DFT results

ordered Sn0.375Ge0.625S (Cm, no. 8), ordered, space group Cm, 25% unlike pairs | PBEsol | cell length a: 6.794 Å | lattice constant b: 3.860 Å | lattice parameter c: 25.50 Å | ρ_calc: 4.861 g/cc | mean nearest-neighbour distance: 2.614 Å | interaxial angle β in the conventional cell: 94.56 °
Mn3AlB4 (Pmmm), -1% biaxial strain in the (001) plane | PBEsol | maximum first-shell bond length around boron: 1.734 Å | lattice strain Δd/d_0 of the (001) planes: 0.747 %
BPt6Ti2 (Fm-3m, no. 225) | PBEsol+SOC | DOS within ~0.2 eV of E_F: 1.381 states/eV per atom | largest atomic spin magnetic moment: 0.707 μ_B | maximum on-site orbital magnetic moment (absolute value): 0.050 μ_B
Li2RaPbSe4 (I-42m) | HSE06 | heat of formation: -1.17 eV/atom
C5H8F4N2O (C2/c, no. 15), (001)-plane biaxial strain: +1.5%, cell clamped out of plane | HSE06+D3(BJ) | computed smallest direct gap: 6.439 eV
Ni3Au2AgPb2 (Amm2) | MS-B86bl | DOS within ~0.2 eV of E_F: 0.692 states/eV per atom
Ni4Pt (I4/m, no. 87), (001) biaxial strain, ε = +0.8% | PBEsol | computed bandgap energy: 0.00 eV
AgBiTe2 (R3m, no. 160) | PBEsol | heat of formation: 0.05 eV/atom
CS14 (R-3m, no. 166) | evGW0@r²SCAN | computed bandgap energy: 4.62 eV
Pb3SnSeTe2S (Pmm2), +1.6% biaxial strain in the (001) plane | PBEsol | average volume per atom: 30.3 A^3/atom
HgZn3Se2Te2 (R3m) | LDA (remark: doubtful: it includes the strain energy of another functional's geometry) | heat of formation: -0.27 eV/atom
O8PtS2 (C2/m, no. 12) | r²SCAN+rVV10 | bulk modulus: 26 GPa
ordered Ta0.5Nb1.5AsN (Cm, no. 8) | PET-MAD-S 1.6 (machine-learned potential) | average volume per atom: 14.0 A^3/atom
AgMgY2 (I-4m2, no. 119) | PET-OMAD-S (machine-learned potential) | heat of formation: -0.13 eV/atom
ordered In0.875Al0.125Sb (Amm2, no. 38) | HSE06 | heat of formation: -0.23 eV/atom
HfPd8 (I4/mmm, no. 139) | PET-OMat-S (machine-learned potential) | heat of formation: -0.46 eV/atom
HfTiAg (I4mm) | MACE-MPA-0 (machine-learned potential) | lowest optical phonon frequency at Γ (imaginary shown as negative): 99.77 cm^-1
CaCdHP (P6_3mc, no. 186) | MACE-MPA-0 (machine-learned potential) | bulk modulus: 51 GPa
GaMnPtRu (R3m, no. 160) | r²SCAN | net spin moment: 0.00 μB per atom
GeMnS4 (C2/m, no. 12) | r²SCAN+rVV10 | computed bandgap energy: 0.00 eV
alpha-MoO3, (100) biaxial strain, ε = +1.6% | DSH | computed smallest direct gap: 5.112 eV; vs observed: MoO3 (orthorhombic alpha-MoO3, Pnma): smallest direct gap 3.2 eV (nanostructure, diffuse reflectance spectroscopy)
Zr2NbSb (P4/mmm) | RPA@r²SCAN | heat of formation: -0.47 eV/atom
Al2CIn (P6_3/mmc, no. 194), under an applied pressure of 4 GPa | r²SCAN | cell length a: 3.094 Å | lattice parameter c: 13.75 Å | ρ_calc: 5.270 g/cc | mean nearest-neighbour distance: 2.294 Å | shortest center-to-vertex distance in the Al coordination polyhedron: 2.058 Å | maximum first-shell bond length around aluminum: 2.058 Å
CNb2 (P-3m1, no. 164) | r²SCAN+D3(BJ)-ATM | computed bandgap energy: 0.00 eV; vs observed: NbC0.5 (alloy, orthorhombic): band gap 0 eV (a metal, no gap)
LiO6ScZr2 (R3, no. 146) | HSE06 | computed smallest direct gap: 6.140 eV
C6Ge3Ta2Ti (P3m1, no. 156) | HISS | DOS within ~0.4 eV of E_F: 0.229 states/eV per atom
Ni12Si7Zr2 (P-3, no. 147), (11-20)-plane biaxial strain: -3.6%, cell clamped out of plane | r²SCAN | mean nearest-neighbour distance: 2.260 Å | shortest center-to-vertex distance in the Ni coordination polyhedron: 2.185 Å | maximum first-shell bond length around nickel: 2.710 Å
CoMn2Sn3 (Cmmm, no. 65) | r²SCAN | DOS within ~0.2 eV of E_F: 0.573 states/eV per atom | spin polarization around the Fermi energy: -11.04 % | largest atomic spin magnetic moment: 3.470 μ_B
VC (Cmcm) | HSE06 | computed bandgap energy: 0.00 eV; vs observed: VC (NaCl type, Fm-3m): band gap 0 eV (a metal, no gap)
Se6SnTiZr (Cm, no. 8) | r²SCAN+rVV10 | ρ_calc: 5.384 g/cc | mean nearest-neighbour distance: 2.611 Å | cell length a: 19.58 Å | lattice constant b: 3.731 Å | lattice parameter c: 6.179 Å | interaxial angle β in the conventional cell: 90.80 °
Te3W (Cmcm, no. 63), in the unit cell of NbTe3 | BEEF-vdW | DOS within ~0.2 eV of E_F: 0.534 states/eV per atom
ordered Si0.2Ge0.8 (R-3m, no. 166), (11-20) biaxial strain, ε = +2% | MACE-MPA-0 (machine-learned potential) | average volume per atom: 23.4 A^3/atom